As1 Bi1 Ca2 K2 in P4mm, biaxially strained by -0.75% in the (001) plane | PBEsol | mean atomic volume: 35.7 A^3/atom
B2 In1 Nb4 P1 in P-6m2 | HSE06 | mean atomic volume: 15.2 A^3/atom
LaYInGe in Amm2 | r2SCAN | mean atomic volume: 27.8 A^3/atom
Ag1 Ga1 Y2 in P4/mmm | PBEsol | mean atomic volume: 22.5 A^3/atom
CoSn₂ (cobalt distannide) in I4/mcm | TM | mean atomic volume: 17.6 A^3/atom; vs experimental value: volume 18.42 Å³/atom (diffraction)
Co1 Fe2 in P-3m1 | PET-OMat-S (machine-learned potential) | mean atomic volume: 11.5 A^3/atom
PtPdTe3S in P3m1 | r2SCAN+D3(BJ) | mean atomic volume: 22.5 A^3/atom
As1 Ga3 P3 Sb1 in R3m | HISS | mean atomic volume: 22.9 A^3/atom